crystal, symmetry, case, expt., theory, volume per atom [Å³ per atom]
WAg, "P4/nmm, no. 129", -, -, PBEsol, 16
ordered In₀.₅Ga₀.₅SeI, "Cm, no. 8", under biaxial strain of -1.5% in the (010) plane, -, PET-OMat-S+D3(BJ) (machine-learned potential), 32
GaSb, R-3m, -, -, r2SCAN, 29
Cd₂Mg₃ZnTe₆, "P1, no. 1", -, -, r2SCAN, 33
BiSbAlS₄Br, "Cm, no. 8", under biaxial strain of -2.4% in the (001) plane, -, LDA, 22
BeCd₄STe₄, "Imm2, no. 44", -, -, PBEsol, 29
HfVS₂Te₂, "P3̄m1, no. 164", -, -, rVV10, 24
Ru₃NiAl₄, "Pmmm, no. 47", -, -, PBEsol, 13
ordered AuAlSe₁.₅S₀.₅, "Pm, no. 6", -, -, HSE06+D3, 25
TiCuB, "Cmcm, no. 63", under biaxial strain of -1.5% in the (001) plane, -, LDA, 10
WAs2, C2/m, -, -, HSE06, 17
Rb₂CdF₄, "I4/mmm, no. 139", -, -, MACE-MPA-0 (machine-learned potential), 21
NaSrTeI, "R3m, no. 160", -, -, PBEsol, 36
Al2CO, R-3m, -, -, r2SCAN, 10
ordered ZnAl₁.₅In₀.₅O₄, "R3̄m, no. 166", -, -, r²SCAN+D4, 10
ordered Zn₀.₇₅Hg₀.₂₅S, "P4̄3m, no. 215", -, -, PET-OMat-S (machine-learned potential), 22
Ge₂N₂O, "I4/mmm, no. 139", -, Ge2N2O (Cmc21): volume 13.68 Å³/atom (diffraction), PBEsol, 13
Y₂NbVO₈, "I4̄, no. 82", -, -, PET-MAD-S 1.6 (machine-learned potential), 12
Sc₉Hf₂Zr, "Immm, no. 71", -, -, r2SCAN, 24
anatase (TiO₂), -, +1.5% [100] uniaxial strain, unstrained TiO2 (I41/amd): volume 11.36 Å³/atom (diffraction), r²SCAN+D3(BJ), 11
IrSi₂, "Cmce, no. 64", -, -, PET-OMat-S (machine-learned potential), 15
AgI3, R-3m, -, -, r2SCAN, 40
Mo₆AlSi, "Pm3̄, no. 200", -, -, TPSS, 15
Ti2S2SeTe, P3m1, -, -, LDA, 20
Zr₄CuZn, "P4/mmm, no. 123", -, -, MACE-MPA-0 (machine-learned potential), 20
MgIn₂HfO₆, "R3, no. 146", -, -, MACE-MPA-0 (machine-learned potential), 12
spinel ZnGa₂O₄, -, -, -, PET-MAD-S 1.6 (machine-learned potential), 10
ZnHfO₃, "R3c, no. 161", -, -, r2SCAN, 12
Cs₂SeF₂Br₂Cl₂, "Fmmm, no. 69", -, -, r2SCAN, 31
ordered Ba₀.₅Sr₀.₅MgSe₀.₅S₁.₅, "Pmm2, no. 25", -, -, PBEsol, 24
ordered HfZrCo₂Zn₀.₅Cd₀.₅, "C2, no. 5", -, -, PBEsol, 16
YRuSi, "P4/nmm, no. 129", -, -, PBEsol, 19